Longitudinal speed of sound, by material and method

CaSO4 (Cmcm). Measurements give 6.15 km/s (anhydrite), 5.64 km/s (anhydrite, isotropic polycrystalline average), 5.631 km/s (295 K, Voigt-Reuss-Hill average of measured elastic constants) and 6.01 km/s (anhydrite, isotropic polycrystal average). Calculations give 5.486 km/s with PBEsol.

ferroelectric LiTaO3. Measurements give 6.19 km/s (acoustic velocity for backward Brillouin scattering), 6.2 km/s (single crystal) and 6.16 km/s. Calculations give 5.77 km/s with revPBE+D3, 5.886 km/s with LDA, 5.639 km/s with PBE, 5.81 km/s with PBEsol and 5.523 km/s with SevenNet-l3i5+D3(BJ) (machine-learned potential).

rock-salt UN. Measurements give 4.802 km/s (polycrystal, ultrasonic pulse-echo). Calculations give 4.539 km/s with MACE-MPA-0 (machine-learned potential), 4.697 km/s with PBEsol and 4.742 km/s with LDA.

2H-AlN. Experiment gives 10500 m/s, or 10.5 km/s (ceramic), 10.72 km/s (ceramic, hot pressed, 2 um grains, 1% voids), 11.27 km/s and 11 km/s. Calculations give 10.54 km/s with PBE, 10.56 km/s with LDA, 10.54 km/s with PBEsol, 10.9 km/s with HSE06 and 10.92 km/s with r2SCAN.